DFT results

ordered Sn₀.₇₅Ge₀.₂₅ (C2/c), -1.2% biaxial strain in the (001) plane by DFT-PBEsol => DOS within ~0.2 eV of E_F 0.499 states/eV per atom, half-trace of the in-plane stress tensor (compression negative) -1.113 GPa
intermetallic Zr₂Ir (I4/mcm), +1% biaxial strain in the (001) plane, other dimensions held by WC => DOS within ~0.2 eV of E_F 1.107 states/eV per atom
barium aluminum hafnium oxide (BaAl₂HfO₆) (P4/mmm) by PET-MAD-S 1.6 (machine-learned potential) => mean atomic volume 10.4 Å³/atom
HfSiS (P4/nmm) by PBE+D3(BJ) => formation energy from the elements -1.32 eV/atom
scandium indium nitride (Sc₂InN₃) (P3̄m1) by MACE-MPA-0 (machine-learned potential) => mean atomic volume 12.0 Å³/atom
wurtzite AlP (P63mc) by DFT (LDA) => m_h* (harmonic average over directions) 0.439 m0, Hill shear modulus 47.70 GPa, Young's modulus (Voigt–Reuss–Hill average) 121.3 GPa, elastic stiffness coefficient c11 158.9 GPa, elastic stiffness coefficient c12 60.35 GPa
C14 TaMn₂ by DFT-PBEsol (remark: doubtful) => magnetic moment per atom 0.07 μB/atom
intermetallic Ag₆ZnSn (Pmm2), +2.4% biaxial strain in the (100) plane by PET-OMAD-S (machine-learned potential) => mean atomic volume 17.5 Å³/atom
scandium lutetium aluminum oxide (ScLu₂AlO₆) (P6̄m2) by DFT-PBEsol => electron effective mass m* 0.87 m0
zirconium disulphide (ZrS₂) (P3̄m1), -1.5% biaxial strain in the (0001) plane by PBE+D3(BJ) => static dielectric constant κ 38.0 [experiment: unstrained ZrS2 (CdI2 type, P-3m1): static permittivity = 34.5 (in the basal plane, 298 K, from oscillator fit to reflectance, infrared reflectance)]
InB₅N₄P₂ (Cm) by rev-vdW-DF2 => a 14.21 Å, length of lattice vector b 2.849 Å, cell parameter along the c axis 8.429 Å, crystal density 3.241 g/cc, mean nearest-neighbour distance 1.588 Å, angle between the a and c axes of the conventional cell 120.6 deg
ordered Sc₀.₅Al₀.₅N (R3̄m) by vdW-DF-cx (remark: without LO-TO splitting) => maximum zone-center phonon frequency (no LO-TO splitting) 681 1/cm
ordered Zr₀.₂₅Ti₀.₇₅O₂ (C222), +3.6% shear strain between [100] and [010] by DFT-PBE (remark: doubtful: the cells may differ in a second way, such as a distortion that only some of them made, so their differences needn't come from the stated change) => mean nearest-neighbour distance 1.932 Å
barium titanium molybdenum oxide (Ba₂TiMoO₆) (Fm3̄m) by DFT-PBE => mean atomic volume 13.3 Å³/atom
ordered W₀.₇₅Mo₀.₂₅Te₂ (Pmm2) by rev-vdW-DF2 (remark: doubtful) => electron effective mass m* 0.45 m0
magnesium metasilicate (MgSiO₃) (C2/m), +2% biaxial strain in the (001) plane by MACE-MPA-0 (machine-learned potential) => mean atomic volume 9.6 Å³/atom [experiment: unstrained MgSiO3 (Pbca): volume = 10.42 Å³/atom (diffraction)]